Simulation summary

Calculations on Eu2STe in P4/mmm (+2% uniaxial strain along [001]) with PBE yield a cell parameter a of 4.392 Å, a c of 6.356 Å, a crystallographic density Dx of 6.279 g/cm³, a mean distance to the closest neighbouring atom of 3.105 Å, a shortest Te–neighbor distance in the first coordination shell of 3.105 Å and a longest Te bond length in the first coordination shell of 3.178 Å. Calculations on LuTeF in R-3m, No. 166 with HSE06@PBE yield a theoretical band gap of 1.00 eV. With PBE, we obtain for a free-standing 2D crystal of GeTe a VBM depth below vacuum of 4.24 eV. With GW (G0W0 from PBE), we obtain for MgO (+2.4% biaxial strain in the (001) plane, other dimensions held) a theoretical direct gap Eg,dir of 6.624 eV. When unstrained MgO (Fm-3m) is measured, the band gap is 7.6 eV. With MACE-MPA-0 (machine-learned potential), we obtain for LaAlTa₂O₈ in C2, No. 5 (+2% biaxial strain in the (100) plane) a volume of 14.0 Å³ per atom. Calculations on LuBiAl2O6 in R3 with PBE yield a cell parameter a of 5.342 Å, a c of 13.20 Å, a crystallographic density Dx of 8.153 g/cm³, a mean distance to the closest neighbouring atom of 1.986 Å, a shortest Al–neighbor distance in the first coordination shell of 1.890 Å and a longest Al bond length in the first coordination shell of 1.984 Å. Calculations on W₂Mo₂Se₅Te₃ in P3m1, No. 156 (+2.4% shear strain between [11-20] and [1-100]) with PBE+D3(BJ) (remark: doubtful: the gap is so narrow that the bands may be inverted) yield an effective mass of electrons of 0.66 m0. Calculations on O'3-NaNiO₂ with WC+U yield a net magnetic moment μ of 0.25 μB per atom. With HSE06@PBE, we obtain for orthorhombic tridymite (SiO₂) in C222₁, No. 20 (-0.75% biaxial strain in the (001) plane) a theoretical band gap of 7.43 eV. In experiments on unstrained SiO2 (phase not stated), the band gap is 9.0 eV (indirect). Calculations on V₂Mo₂Ge₃Si₅ in Amm2, No. 38 with MACE-MPA-0 (machine-learned potential) yield a compression modulus of 193 GPa. Calculations on In₃SbBi₂ in Pmm2, No. 25 with LAK yield a theoretical band gap of 0.00 eV. Calculations on rock-salt SiC in Fm-3m, No. 225 with LDA (remark: doubtful: it includes the strain energy of another functional's geometry) yield a total-energy difference E − E_P3m1 of 720.6 meV atom⁻¹. With SevenNet-l3i5 (machine-learned potential), we obtain for GaAl2B2N5 in Cm (+2% uniaxial strain along [001]) a volume of 8.9 Å³ per atom. With PBE, we obtain for Mg3Sb2 in P-3m1 a GH of 16.45 GPa, a Young's modulus E in the Hill approximation of 43.67 GPa, an elastic stiffness constant C11 of 71.86 GPa, an elastic stiffness constant C12 of 37.30 GPa and an elastic stiffness constant C13 of 20.69 GPa. Experimentally, it has a shear modulus of 15.7 GPa (resonant ultrasound spectroscopy) and a Young's modulus of 41 GPa (approximate value). With PBE, we obtain for Sr₂TiRuO₆ in I4/m, No. 87 (-3% biaxial strain in the (110) plane) a N(E) within ~0.2 eV of EF of 0.566 states/eV per atom, a strain energy of 27.58 meV atom⁻¹ and an average in-plane stress (tensile positive) of -12.55 GPa. Calculations on delta-MoN in P6₃mc, No. 186 (-2.4% biaxial strain in the (0001) plane) with SevenNet-l3i5 (machine-learned potential) yield a strain energy of 17.63 meV atom⁻¹ and an average in-plane stress (tensile positive) of -12.40 GPa. With rev-vdW-DF2, we obtain for CrS₂ in P-3m1, No. 164 (-0.8% biaxial strain in the (0001) plane) a volume of 16.6 Å³ per atom. With vdW-DF-C09, we obtain for FePS₃ in C2/m, No. 12 (remark: not the ground state) a volume of 18.4 Å³ per atom. When it is measured, the volume is 19.57 Å³/atom (diffraction). With PBEsol, we obtain for YInGa2O6 in R3 (remark: doubtful) a hole effective mass (harmonic mean over directions) of 3.056 m0. With PBE, we obtain for LaPt2GeSi in Pmm2 a theoretical band gap of 0.00 eV. With LDA, we obtain for KLaTi₂O₆ in Amm2, No. 38 (remark: doubtful) a ΔHf of -3.43 eV atom⁻¹. Calculations on In3Cu5O4 in Pm (at 1.5 GPa) with MACE-MPA-0 (machine-learned potential) yield a volume of 15.6 Å³ per atom. Calculations on Cs₄Br₃Cl in Im-3m, No. 229 with r²SCAN+D4 (remark: without LO-TO splitting) yield a highest-frequency Γ mode without LO–TO splitting of 91 cm^-1. Calculations on a sheet of Sn5S9Se with HSE06@PBE yield a theoretical direct gap Eg,dir of 1.936 eV. Calculations on Hf₂N₂S in P-3m1, No. 164 with r2SCAN yield a volume of 14.1 Å³ per atom. With SevenNet-l3i5 (machine-learned potential), we obtain for LaYV₂O₆ in P-3m1, No. 164 a lowest zone-centre optic mode frequency (negative when imaginary) of -138.6 cm^-1. Calculations on ScInBN₃ in P3m1, No. 156 with LAK yield a theoretical direct gap Eg,dir of 2.136 eV. Calculations on MnCoNi₂ in Pmmm, No. 47 (-1.2% uniaxial strain along [100]) with MEAM (force field) yield a strain energy of 1.099 meV atom⁻¹ and a σ_uniaxial (tensile > 0) of -2.643 GPa. Calculations on WMoS₂Se₂ in Cm, No. 8 with PBE0@PBE yield a theoretical band gap of 1.90 eV. As measured, WMoS2Se2 (alloy, P63/mmc) has an optical gap of 1.74 eV (nanostructure, UV-Vis absorbance). With PBE, we obtain for a free-standing 2D crystal of HfSnSeS₃ (-0.8% uniaxial strain in its plane, at right angles to a shortest lattice vector) a VBM depth below vacuum of 6.39 eV. With SevenNet-l3i5 (machine-learned potential), we obtain for SnSiO₄ in P2₁/c, No. 14 a ΔHf of -2.02 eV atom⁻¹. Calculations on NbMo₅IrPt in Pmm2, No. 25 with r2SCAN yield a cell parameter a of 5.002 Å, a unit-cell edge length b of 5.013 Å, a c of 5.022 Å, a crystallographic density Dx of 12.66 g/cm³ and a mean distance to the closest neighbouring atom of 2.552 Å.